Calculated properties

According to VASP (PBEsol), Be- and O-doped BP (N_Be = 10^18 cm⁻³, N_O = 10^16 cm⁻³, T<sub>growth</sub> = 1100 °C, anion share = 1) has a log₁₀ of the hole density in cm⁻³ of 17.83 and a log₁₀ of the charge carried by compensating defects in e per cm³ of 15.31.
At the DD-r²SCANH with spin-orbit coupling level, rhombohedral MgZnO<sub>2</sub> (R-3m) shows a DD-r2SCANH minimum direct gap minus fundamental gap of 0.39 eV.
At the DFT code (PBEsol) level, Si: the Si(001) surface with 2 Ge, 1 Sb and 1 Si added, structure 93ad7a shows an energy relative to the starting structure of -0.13 eV.
According to r²SCAN+rVV10, RbTa2AsS2 (P63/mmc) has a formation energy of -1.08 eV/atom.
At the r²SCAN+rVV10 level, orthorhombic osmium diboride (Pmmn) shows a cell volume per atom of 9.1 Å³ per atom. Experimentally, OsB2 (Pmmn) has a volume of 9.18 Å³/atom (diffraction).
According to r2SCAN, CsZrNi2P2 (P-3m1) has a cell volume per atom of 19.6 Å³ per atom.
At the LDA against the same mixture level, orthorhombic Sr<sub>3</sub>PO<sub>4</sub>N (Fmm2) (compare: mixture) shows a LDA decomposition energy (compound minus competing-phase mixture) of 21 meV atom⁻¹.
According to HSE06, monazite-type strontium chromate(VI) has a computed direct band gap of 4.30 eV.
According to r2SCAN, NaAlF4 (Cmcm) has a density ρ of 2.95 g/cm³, an energy relative to competing phases of 2 meV atom⁻¹ and a cohesive energy of 4.98 eV/atom.
At the r2SCAN level, tetragonal ReMn<sub>2</sub>Rh<sub>3</sub> (P4/mmm) shows a cell volume per atom of 13.9 Å³ per atom.
According to r2SCAN, orthorhombic KSr<sub>5</sub>TaO<sub>8</sub> (Immm) has a density ρ of 5.12 g/cm³, an energy relative to competing phases of 135 meV atom⁻¹ and a cohesive energy of 5.55 eV/atom.
At the DFT code (r²SCAN) level, CuGaO<sub>2</sub> containing 10^19.6 Zn atoms/cm³, grown at 600 °C, anion richness 0.6 (0 = anion-poor, 1 = anion-rich) and copper share 1 shows a log₁₀ of the hole density in cm⁻³ of 18.89, an acceptor transition level relative to the VBM of 0.452 eV and a dopant supersaturation of -0.295 eV.
At the r2SCAN level, the monoclinic RaNiSi(10-1) surface (C2/m) (without spin polarization) shows an E<sub>vac</sub> − E<sub>F</sub> of 2.97 eV.
According to our DFT code (r²SCAN), GaAs with 10^20 beryllium dopant atoms per cubic centimetre, synthesized at 900 °C with the anion share set to 0.7 has a log₁₀ of the hole density in cm⁻³ of 20.00, an acceptor transition level relative to the VBM of 0.0202 eV, a base-10 logarithm of the equilibrium solubility in cm⁻³ of 20.64 and a dopant supersaturation of -0.378 eV.
According to r2SCAN, a H<sub>i</sub> center in tetragonal ErMn<sub>2</sub>Ge<sub>2</sub> (I4/mmm) (remark: 4f moments left out) has a binding energy of a single interstitial H atom of -0.39 eV, a lattice volume expansion due to a single hydrogen interstitial of 3.5 Å3 and a change in total magnetic moment of the cell on adding one H atom of 0.00 μB.
According to r2SCAN, Hf2Ge3Sb (Cmcm) has a formation energy of -0.51 eV/atom.
According to PBE, hexagonal Th<sub>2</sub>Sn (P6<sub>3</sub>/mmc) has a density ρ of 10.71 g/cm³, an energy relative to competing phases of 47 meV atom⁻¹, a cohesive energy of 5.64 eV/atom and a density of states at the Fermi energy of 0.69 per eV per atom.
At the r2SCAN level, the (110) surface of Y3S7 (Im-3m) (another cut) shows a γ<sub>surf</sub> of 0.19 J m-2.
According to r²SCAN (on a learned potential's structures, which DFT didn't relax again where its forces were small, with any size correction from that potential's own relaxations), rhombohedral TmOF (R-3m) (ion: Cu, by: interstitial, directions: 1) has a Cu interstitial migration energy E<sub>m</sub> of 1.93 eV.
According to PET-MAD, by classical dynamics, rhombohedral NaCaYCl<sub>6</sub> (R3) (element: Na, temperature: 600, vacancies: 2) (remark: an upper limit) has a base-10 logarithm of the sodium tracer diffusivity D* (or its upper bound) at 600 K and 2% vacancies on the Na sublattice, by MD using a universal MLIP of -7.78 cm²/s and a log₁₀ Na-ion conductivity (or upper bound) at 600 K with 2% Na vacancies from MD with a universal interatomic potential of -3.73 S/cm.
According to r²SCAN+rVV10, rhombohedral rubidium hexafluoroantimonate (R-3) has an effective hole mass m<sub>h</sub>* along the direction of largest mass of 35.61 m_0, a splitting between the top two valence bands at the VBM of 0.10 eV, a minimum interband spacing to the next-higher band over near-edge electron states of 5.00 eV and a smallest energy separation to the next band among states near the valence band maximum of 0.00 eV.
According to r²SCAN+rVV10, the trigonal hydrated lime(0001) surface (P-3m1) has a γ<sub>surf</sub> of 0.24 J m-2. Experiment gives Ca(OH)2 (P-3m1) a mean surface energy of 1.18 J/m² (296 K, total surface energy, heat of solution).
According to r²SCAN+rVV10, orthorhombic thallium magnesium trichloride (Pnma) has a formation energy of -1.85 eV/atom.
According to r²SCAN+U, 2H-barium manganese trioxide (P6<sub>3</sub>/mmc) has a cell volume per atom of 13.7 Å³ per atom. As measured, it has a volume of 13.54 Å³/atom (diffraction).